Computed values

At the r²SCAN level, Al₃Cu₂Er [P6/mmm] shows a density of 6.43 g/cm³, an energy above competing phases of -5 meV/atom and a states at Fermi level of 0.23 per eV per atom.

At the r²SCAN level, GaNi₃Y₂ [R3̄m] shows a volume of 16 Å³ per atom.

At the PBE0 level, tetragonal barium peroxide [I4/mmm] shows a volume of 17 Å³ per atom. Measurements on BaO2 (I4/mmm) find a volume of 16.33 Å³/atom (diffraction).

At the r²SCAN level, N₆Re₃Sc [P6₃/mcm] shows a shear modulus of 141 GPa and a Young's modulus of 348 GPa.

At the r²SCAN level, Ni3GaTe2 [P63/mmc] shows a density of 7.41 g/cm³, an energy above competing phases of -8 meV/atom, a cohesive energy of 3.86 eV/atom and a states at Fermi level of 0.61 per eV per atom.

At the GGA-PBEsol level, BaBi₄Hf₄O₁₈Rb₆ [P2/m] shows a shear modulus of 27 GPa and a Young's modulus of 66 GPa.

At the r²SCAN level, As₅Sn₄Sr [I4/m] shows a volume of 25 Å³ per atom.

According to r²SCAN, C49 hafnium digermanide has a shear modulus of 75 GPa and a Young's modulus of 187 GPa.

According to r2SCAN+rVV10, Ni12Ge3Te2 [I4mm] has a density of 9.13 g/cm³, a cohesive energy of 4.69 eV/atom and a states at Fermi level of 0.352 per eV per atom.

At the r²SCAN level, Ge₂HfN₄ [P4₁22] shows a volume of 11 Å³ per atom.

According to r²SCAN, Ag5AuAl4Si4O18 [I41/amd] has a density of 3.65 g/cm³ and a cohesive energy of 5.22 eV/atom.

According to r2SCAN+rVV10, FeRu₃Te₄Zr₄ [Pm] has a bulk modulus of 157 GPa.

At the HSE level, Cs2MgF4 [I4/mmm] shows a calculated band gap of 8.4 eV.

According to r²SCAN, Mg₃SSe₂ [P6₃/mmc] has a density of 3.71 g/cm³, an energy above competing phases of 38 meV/atom and a cohesive energy of 3.69 eV/atom.

According to r²SCAN, BaCo2Si2 [I4/mmm] has a volume of 19 Å³ per atom.

According to r2SCAN+rVV10, AgCuMgSeSiTe₃ [Pc] has an energy above competing phases of 61 meV/atom.